First-principles data

PBEsol0 run on Ba4N2FI (R-3m) finished: volume per atom = 26.1 Å³/atom
HSE06+D3 run on AgNCO (Cmcm) (remark: doubtful: it relaxed to a cell whose proportions differ from the given one's by over 8%) finished: calculated minimum direct band gap = 3.763 eV
hybrid DFT (HSE06) run on BaZnGa2Al (I-4m2) (remark: without LO-TO splitting) finished: highest phonon wavenumber at q = 0 (without LO–TO splitting) = 250 1/cm
DFT (PBEsol) run on NaNO2 (C2) finished: lowest optical phonon frequency at Γ (imaginary shown as negative) = 47.49 1/cm
TPSSh run on TiIrBi (F-43m), lattice parameters set to TiCoBi values finished: calculated minimum direct band gap = 2.330 eV
r2SCAN+D3(BJ)-ATM run on Al4GaP3Se3 (Pmm2) finished: lowest optical phonon frequency at Γ (imaginary shown as negative) = 55.50 1/cm, average ε∞ = 6.711, zero-frequency electronic refractive index (directional average) = 2.591
hybrid DFT (HSE06) run on LaInOTe2 (Pca21), lattice parameters set to LaGaOTe2 values finished: calculated energy gap = 0.82 eV
hybrid DFT (HSE06) run on NbMo3 (P42/mmc) (remark: without LO-TO splitting) finished: highest phonon wavenumber at q = 0 (without LO–TO splitting) = 287 1/cm
PBEsol0+SOC run on Cd4HgSe5 (R3m) finished: volume per atom = 27.9 Å³/atom
BEEF-vdW run on Zr3CoNi2Zn3 (P-62m) finished: electronic density of states near the Fermi level (within about 0.2 eV) = 0.856 states/eV per atom, spin polarization ratio near the Fermi energy = -2.89 %, maximum local spin moment = 0.521 Bohr magnetons
DFT (r2SCAN) run on CdGa2Se3Te (P1) finished: static dielectric constant κ = 10.3
HSE12s run on InGaSb2O8 (P-1) finished: mh* (harmonic average over directions) = 1.399 m0, Voigt–Reuss–Hill shear modulus = 108.5 GPa, aggregate Young's modulus Y (VRH) = 278.6 GPa, maximum zone-centre vibrational frequency of the computational cell = 837.6 1/cm, ΔH_mix relative to GaSbO4 (P21/c) and InSbO4 (P21/c) = 15.44 meV per atom, Poisson's ratio νH in the Hill approximation = 0.284
DFT (r2SCAN) run on MgAgZn2 (I4/mmm) finished: electronic density of states near the Fermi level (within about 0.2 eV) = 0.247 states/eV per atom, ⟨vF⟩ = 10.78 10⁵ m/s, direction-averaged Drude plasma frequency = 7.468 eV, in-plane Drude plasma frequency = 8.065 eV, free-carrier plasma energy in the c direction = 6.101 eV, mean ρ0 × λ over crystal directions = 11.25 10⁻¹⁶ Ω m²
MACE-MPA-0 (machine-learned potential) run on Na2CdSnSe3S (P1) finished: K0 = 27 GPa
DFT (PBEsol) run on Sr3Ag2Mg2P4 (P-3m1) (remark: without LO-TO splitting) finished: highest phonon wavenumber at q = 0 (without LO–TO splitting) = 331 1/cm
hybrid DFT (HSE06) run on CuAg (P6/mmm), on the lattice of CuIn (remark: without LO-TO splitting) finished: highest phonon wavenumber at q = 0 (without LO–TO splitting) = 182 1/cm
LAK run on TaNi6Cd (P4/mmm) (remark: doubtful: it includes the strain energy of another functional's geometry) finished: formation energy = -0.01 eV per atom
rMS-RPBEl run on cinnabar CdTe (P3121) finished: volume per atom = 31.8 Å³/atom [measured: CdTe (F-43m): volume 34.01 Å³/atom (diffraction)]
DFT (r2SCAN) run on MgNbOsGa (F-43m) finished: formation energy = -0.29 eV per atom
DFT (PBEsol) run on TiPdZn2 (F-43m) finished: lowest optical phonon frequency at Γ (imaginary shown as negative) = 132.9 1/cm, total EPC strength λ = 0.329, mean free path le of conduction electrons at room temperature = 4.649 nm
DFT (LDA) run on AlN (P42/mnm), +1% biaxial strain in the (110) plane finished: elastic strain energy = 2.918 meV per atom, average in-plane stress (tensile positive) = 4.331 GPa
HSE06+D3 run on Hf2SnS4Se2 (P-3m1) (remark: without LO-TO splitting) finished: highest phonon wavenumber at q = 0 (without LO–TO splitting) = 328 1/cm
PET-OMat-S (machine-learned potential) run on Ag2PbSnCl6 (R3) finished: volume per atom = 29.0 Å³/atom
DD-RSH-CAM run on Cu2ScAlO4 (R-3m), superlattice with 1/1 periodicity finished: calculated energy gap = 4.24 eV